Rb2Au3Tl (Pmma): theory against experiment

Volume
- experiment: 28.76 Å³/atom (293 K, diffraction)
- calculated, r²SCAN: 29.71 Å³/atom
- calculated, HSEsol: 28.89 Å³/atom
- calculated, r2SCAN+rVV10: 28.77 Å³/atom
- calculated, PBE: 31.21 Å³/atom